At the r2SCAN+rVV10 level, TlAgBi2SnSe2S3 (P3m1, #156) shows a net magnetic moment of 0.00 μB/atom.
According to r2SCAN meta-GGA, NaCoGeO4 (P2_1/m, #11) (temperature: 300) has a lattice thermal conductivity along c at 300 K by the Boltzmann equation in r2SCAN of 4.15 W/(m K).
According to r2SCAN+rVV10, germanium(II) selenide (GeSe) (P2_13, #198) has a volume of 23.6 Å³/atom. Experiment gives GeSe (Pnma) a volume of 22.91 Å³/atom (diffraction).
According to r2SCAN meta-GGA, YGe2 (I4_1/amd, #141) has a net magnetic moment of 0.00 μB/atom.